Calculated properties

According to DFT-PBEsol, Pt3Ni7 in C2/m has a calculated VBM–CBM gap of 0.00 eV.
At the HSEsol level, the (100) face of Ta2Mo in #12 (12.0 Å film) shows a workfunction of 4.00 eV.
According to HISS, the (11-20) surface of In4N3As in P3m1 (3.7 Å film) has a conduction band minimum below the vacuum level of 3.52 eV.
According to PET-MAD-S 1.6 (machine-learned potential), HfMo2Ga2 in #127 has an E_form of -0.28 eV atom⁻¹.
At the DFT (LDA) level, a substitutional Ge impurity at the Pd site in VPd3 in #221 (1 in 24) (remark: doubtful: it includes the strain energy of another functional's geometry) shows a substitution energy of -0.13 eV.
According to DFT-HSE06, a substitutional Gd impurity at the Hf site in delta-hafnium(III) nitride (1 in 16) has a total spin moment ms of the cell of 7.066 μ_B and a maximum site-projected spin moment of 6.849 μ_B.
At the DFT-PBEsol level, Ba2CaAl2P4 in #12 shows a volume of 24.2 Å3/atom.
At the v2-sregTM level, ZrNiSi in #186 shows a density of electronic states g(E) within roughly 0.2 eV on either side of the Fermi level of 0.261 states/eV per atom.
At the PBEsol+DMFT level, Ru2AuAl3 in #123 shows a largest long-lived d-shell local moment in the paramagnetic state of 0.000 μ_B, a max. instantaneous d moment of 1.357 μ_B and a mass enhancement m*/m of 1.076.
According to HISS, the (010) surface of NaAuSe2 in P21/c (12.5 Å film) has a conduction band minimum below the vacuum level of 4.73 eV.
According to DFT-r2SCAN, a neutral Ta-on-Ru antisite (8-fold site) in Ti3TaRu4 in #123 (32-atom cell, from the pure elements) has a defect formation energy of 1.74 eV.
According to DFT-r2SCAN, Y5SiTe5 in #12 has an E_form of -1.58 eV atom⁻¹.
At the DFT-HSE06 level, a slab cut parallel to the (001) plane of Ir2RhAl8 (about 11 Å thick (on the ordered crystal's own axes), with Ti for the outermost Al) shows a net spin moment of 0.22 Bohr magnetons per atom.
At the DFT-PBEsol level, ordered Mo0.5W0.5InO4 in #2 shows a net spin moment of 0.09 Bohr magnetons per atom.
According to MS0, Al2Se2Te in #109 has an E_form of -0.83 eV atom⁻¹.
At the DFT-HSE06 level, tetragonal KN3 in I4/mcm shows a G_VRH of 12.36 GPa, a modulus of elasticity (Hill average) of 30.96 GPa, an elastic stiffness constant C11 of 43.47 GPa, an elastic stiffness constant C12 of 16.03 GPa, an elastic stiffness constant C13 of 9.61 GPa and an elastic stiffness constant C33 of 33.35 GPa. In the lab, it shows a C13 of 11.7 GPa (ultrasonic) and a C33 of 32.3 GPa (ultrasonic).
According to r2SCAN+rVV10, a neutral Ti vacancy in TiVMoCo in #216 (32-atom cell, from the pure elements) has a defect formation energy of 3.66 eV.
According to DFT-PBEsol, ordered FrZn0.5Cd0.5Sb0.25As0.75 in #44 has a theoretical density of 6.387 g/cc, a mean nearest-neighbour distance of 3.003 Å, a lattice parameter a of 4.493 Å, a b-axis lattice constant of 23.63 Å, a unit cell dimension c of 7.806 Å and an avg. distance from As to its 3 NNs of 2.573 Å.
According to DFT-HSE06, a neutral O vacancy (next to 1 Cr, 4 Mg and 1 Ni) in Mg6CrNiO8 in P4/mmm (32-atom cell) has a density of electronic states g(E) within roughly 0.4 eV on either side of the Fermi level of 0.007 states/eV per atom, a total spin moment ms of the cell of 10 μ_B and a maximum site-projected spin moment of 3.195 μ_B.
According to N12-SX, the (100) face of CsAlH2 in #63 (11.9 Å film) has a calculated Eg (direct) of 0.802 eV.
According to DFT (LDA), the (001) face of ordered Ga0.2Al0.8N in #71 (21.7 Å film) has an E_vac − E_VBM of 4.84 eV.
According to HLE17, the (010) face of GaAl2As3 in #36 (10.4 Å film) has an E_vac − E_VBM of 6.48 eV.
At the DFT-r2SCAN level, CeYRh2P2 in #7 shows an E_form of -1.39 eV atom⁻¹.
According to DFT-PBEsol, UV2O6 in #12 (remark: doubtful) has a density of electronic states g(E) within roughly 0.4 eV on either side of the Fermi level of 0.905 states/eV per atom and a spin polarization P close to the Fermi level of 94.62 %.